With M06, we obtain for GaCsNH in P3m1, trigonal a calculated VBM–CBM gap of 2.83 eV.

Calculations on AuAlS2 in Pccm with r2SCAN+D3(BJ) yield a calculated VBM–CBM gap of 1.65 eV.

With mBJ, we obtain for SnOsBe in I4mm, tetragonal (remark: doubtful: the gap is so narrow that the bands may be crossed or inverted) a calculated VBM–CBM gap of 0.06 eV.

With HISS+SOC, we obtain for Te2AsPCl2 in Pm, monoclinic a calculated VBM–CBM gap of 1.64 eV.

With r2SCAN+D3(BJ)-ATM, we obtain for LaSe2 in Immm, orthorhombic a calculated VBM–CBM gap of 1.29 eV. When LaSe2 (P21/c) is measured, the band gap is 1.06 eV (film, optical transmission).

With WC, we obtain for AlNi2Mg in P4/mmm, tetragonal (uniaxially strained by +2.25% along [110]) a calculated VBM–CBM gap of 0.00 eV.

Calculations on face-centered cubic Zn with HSE03 yield a calculated VBM–CBM gap of 0.00 eV. In the lab, Zn (P63/mmc) shows a band gap of 0 eV (a metal, no gap).

With HSE, we obtain for CaTe in P63/mmc, hexagonal (1.5 GPa) a calculated VBM–CBM gap of 2.38 eV. As measured, CaTe (Fm-3m) at ambient pressure has an optical gap of 4.1 eV.